Computed values

tetragonal LiPd4 (space group No. 87) was studied in DFT-r2SCAN, where its V/N equals 14.4 Å³ per atom. cubic Ba4Ir6O19 (space group No. 197) was studied in r2SCAN+rVV10, where its V/N equals 14.3 Å³ per atom. Within DFT-r2SCAN, orthorhombic Ta3C2 (space group No. 70) is found to have a V/N of 12.8 Å³ per atom. Within DFT-r2SCAN, orthorhombic Ca3Al2Ge2 (space group No. 71) is found to have a V/N of 24.8 Å³ per atom. orthorhombic TcB3O8 (space group No. 19) was studied in r2SCAN+rVV10, where its V/N equals 12.6 Å³ per atom. Within HSE06+D3, rhombohedral LaMgNTe (space group No. 160) is found to have a V/N of 23.1 Å³ per atom. β-RbNdMo2O8 was studied in DFT-r2SCAN, where its V/N equals 17.0 Å³ per atom. As measured, it has a volume of 16.66 Å³/atom (diffraction). Sc4Mg11Si (space group P-6m2) was studied in DFT-r2SCAN, where its V/N equals 22.7 Å³ per atom. Within DFT-r2SCAN, monoclinic MgPtAu4Sc2O8 (space group No. 12) is found to have a V/N of 13.3 Å³ per atom. Fe4As5Se3 (space group P1) was studied in DFT-r2SCAN, where its V/N equals 16.0 Å³ per atom. Within DFT-r2SCAN, tetragonal NiIn3 (space group No. 129) is found to have a V/N of 21.6 Å³ per atom. SrAl3Si (space group P4/nmm) was studied in DFT-r2SCAN, where its V/N equals 21.3 Å³ per atom. Within DFT-PBEsol, Ta4Rh9Pt7 (space group P4/mmm) is found to have a V/N of 14.6 Å³ per atom. cubic NaAc3GeTe3 (space group No. 214) was studied in r2SCAN+rVV10, where its V/N equals 36.3 Å³ per atom. zeta-V2O5 (space group C2/m) was studied in DFT-HSE06, where its V/N equals 12.6 Å³ per atom. When V2O5 (Pmmn) is measured, the volume is 12.80 Å³/atom (292 K, diffraction). monoclinic Ta7Ni18Pd3 (space group No. 12) was studied in DFT-r2SCAN, where its V/N equals 12.5 Å³ per atom. Within r2SCANh, monoclinic Pt15TcS16 (space group No. 12) is found to have a V/N of 17.2 Å³ per atom. KLaMgTeO6 (space group Pc) was studied in DFT-r2SCAN, where its V/N equals 12.5 Å³ per atom. Within DFT-r2SCAN, cubic Nd3InB24 (space group No. 229) is found to have a V/N of 10.2 Å³ per atom. Cs3Pt (space group P63/mcm) was studied in r2SCAN+D3, where its V/N equals 75.3 Å³ per atom. Bi3Ge5BTeO18 (space group P1) was studied in r2SCANh, where its V/N equals 14.0 Å³ per atom. Within DFT-HSE06, HfSi5N8 (space group Pnma) is found to have a V/N of 11.1 Å³ per atom. monoclinic Lu7HfV8O24 (space group No. 6) was studied in DFT-r2SCAN, where its V/N equals 10.8 Å³ per atom. Within DFT-r2SCAN, MgPd2Sn (space group Fm-3m) is found to have a V/N of 16.7 Å³ per atom.